Simulation summary

[r2SCAN] NiPdGeSi in Pmn21, no. 31 (remark: doubtful: it includes the strain energy of another functional's geometry): formation energy = -0.36 eV/atom
[vdW-DF-cx] YCI in C2/m (remark: doubtful: it includes the strain energy of another functional's geometry): formation energy = -1.11 eV/atom
[PBEsol] Mg2Y4GeSb3 in Amm2: formation energy = -0.84 eV/atom
[MS2] Zn6Be2S6TeSe in Pm, no. 6 (remark: doubtful: it includes the strain energy of another functional's geometry): formation energy = -0.73 eV/atom
[MACE-MPA-0 (machine-learned potential)] CSi3 in P3, no. 143: formation energy = 0.22 eV/atom
[WC] CuAg in R-3m, no. 166 (remark: doubtful: it includes the strain energy of another functional's geometry): formation energy = 0.15 eV/atom
[MACE-MPA-0 (machine-learned potential)] wurtzite MgTe in P63mc: formation energy = -0.91 eV/atom [lab value: formation enthalpy -208 kJ/mol (wurtzite (B4), 298 K)]
[LDA] lanthanum oxyfluoride (LaOF) in F-43m, no. 216 (remark: doubtful: it includes the strain energy of another functional's geometry): formation energy = -4.03 eV/atom [lab value: LaOF (R-3m): formation enthalpy -1211 kJ/mol (powder, 298 K, oxide melt drop solution calorimetry)]
[r2SCAN] CuCaP in P63/mmc, no. 194: formation energy = -0.99 eV/atom
[PBE] In5P3As2 in Cm: formation energy = -0.24 eV/atom
[PBEsol] NaPF6 in Fm-3m: formation energy = -2.78 eV/atom
[vdW-DF-cx] Mo3VS8 in Pm, no. 6 (remark: doubtful: it includes the strain energy of another functional's geometry): formation energy = -0.89 eV/atom
[PBE] NiRuSi4 in C2/m, no. 12: formation energy = -0.38 eV/atom
[r2SCAN] boron arsenide (BAs) in P63/mmc, no. 194 (remark: doubtful: it includes the strain energy of another functional's geometry): formation energy = 0.30 eV/atom
[PET-OMAD-S (machine-learned potential)] SnGeBi4Te8 in C2/m, no. 12 (remark: doubtful: it includes the strain energy of another functional's geometry): formation energy = -0.21 eV/atom
[r2SCAN] Bi2LiKO6 in R32, no. 155 (remark: doubtful: it includes the strain energy of another functional's geometry): formation energy = -1.22 eV/atom
[PET-OMAD-S (machine-learned potential)] Y3In3AlGaN8 in Cm: formation energy = -0.75 eV/atom
[PBE] Sc2TiN3 in Immm: formation energy = -1.85 eV/atom
[MACE-MPA-0 (machine-learned potential)] hexagonal vanadium disilicide: formation energy = -0.49 eV/atom [lab value: formation enthalpy -0.43364 eV/atom (298 K)]
[SevenNet-0 (machine-learned potential)] Hf2CSi in Imm2, no. 44: formation energy = -0.43 eV/atom
[r2SCAN+D3(BJ)] AgNa3Sb4Se7S in Cm, no. 8 (remark: doubtful: it includes the strain energy of another functional's geometry): formation energy = -0.61 eV/atom
[MACE-MPA-0 (machine-learned potential)] GeBi2Te4 in R-3m, no. 166 (remark: doubtful: it includes the strain energy of another functional's geometry): formation energy = -0.23 eV/atom [lab value: formation enthalpy -149.8 kJ/mol (298 K, EMF)]
[PBE] Ge3CSi6 in Cm, no. 8: formation energy = 0.18 eV/atom
[PET-MAD-S 1.6 (machine-learned potential)] ZnMgSi2N4 in Pc, no. 7: formation energy = -1.20 eV/atom